DFT results

| crystal | space group | case | method | result | experiment |
|---|---|---|---|---|---|
| Ta2V3Ge | P63/mmc | - | r²SCAN | enthalpy of formation -0.3 eV/atom | - |
| Y4C3Br4 | P-1, #2 | - | r2SCAN+D4 | D_calc 4.60 g cm⁻³; density of states at the Fermi energy 0.14 per eV per atom | - |
| copper(II) oxide | P42/m, #84 | - | r2SCAN+U | modulus of elasticity in shear 45 GPa; modulus of elasticity 125 GPa | CuO (C2/c): shear modulus 47 GPa (polycrystal, measured elastic data extrapolated to full density), Young's modulus 125 GPa (polycrystal, measured elastic data extrapolated to full density) |
| BaSnGeAs2 | P42mc | temperature: 300 | r²SCAN | κ_L along the highest-κ direction at 300 K (r2SCAN, BTE) 0.91 W/(m K); isotopically pure average lattice thermal conductivity at 300 K (r2SCAN, BTE) 0.90 W/(m K); four-phonon contribution to the total scattering rate of heat-carrying phonons at 300 K (BTE, r2SCAN) 10.1 %; Λ_50 at 300 K (phonon BTE, r2SCAN) 33.7 nm; BTE-calculated LTC along the a axis at 300 K using r2SCAN 0.91 W/(m K); b-axis lattice thermal conductivity at 300 K from the Boltzmann transport equation with r2SCAN 0.91 W/(m K) | - |
| Mg4Ga3Al | I4/mcm, #140 | - | r²SCAN | D_calc 3.67 g cm⁻³; atomization energy per atom 2.48 eV/atom; density of states at the Fermi energy 0.432 per eV per atom | - |
| Li2In3Si2Sb | Imm2, #44 | - | r²SCAN | average volume per atom 24 Å^3/atom | - |
| Li3Mn5Ni5Ge5 | C2, #5 | - | GGA-PBEsol | phonon-limited resistivity along the most conductive direction at 300 K 14.76 μΩ·cm; average phonon-limited current spin polarization 100 %; magnitude of the mean spin polarization P of the phonon-limited conductivity 100 %; max. current spin polarization P_max over all directions (e–ph scattering only) 100 % | - |
| BeGaBO4 | I212121, #24 | (011) surface | r²SCAN | specific surface energy 0.7 J/m^2 | - |
| BaCu2O4 | Cmmm, #65 | - | r2SCAN+U | average volume per atom 16 Å^3/atom | - |
| calcium metaborate(II) | - | - | r²SCAN | bulk elastic modulus 119 GPa | - |
| Zn10Si9As16Te4 | I-4, #82 | - | r2SCANh | magnetic moment 0.0 μB/atom | - |
| Li3Al | Pm-3m, #221 | - | r²SCAN | energy width of the hyperbolic regime 0.00 eV; CIE 1976 a,b chroma 1; lightness L* 95; CIELAB a* 0.00; CIE 1976 colour parameter b* 1; lowest plasma energy E_p over electric-field directions 7.19 eV | - |
| Cd2InAlSb2Te2 | C2 | - | HSE | calculated E_g^dir 1.27 eV | - |
| vanadia | P4/n, #85 | (001) surface | r²SCAN | specific surface energy 0.1 J/m^2 | - |
| Ba2C6(CN2) | P-3m1, #164 | - | r²SCAN | square root of the Fermi-surface average of v_F² 8.47 10⁵ m/s; plasma frequency along the a axis 4.60 eV; plasma energy along the b direction 4.60 eV; plasma frequency along the c axis 0.71 eV; ω_p,mid/ω_p,min 6.4 | - |
| ScTi3C3 | Pm-3m, #221 | - | r²SCAN | average volume per atom 12 Å^3/atom | - |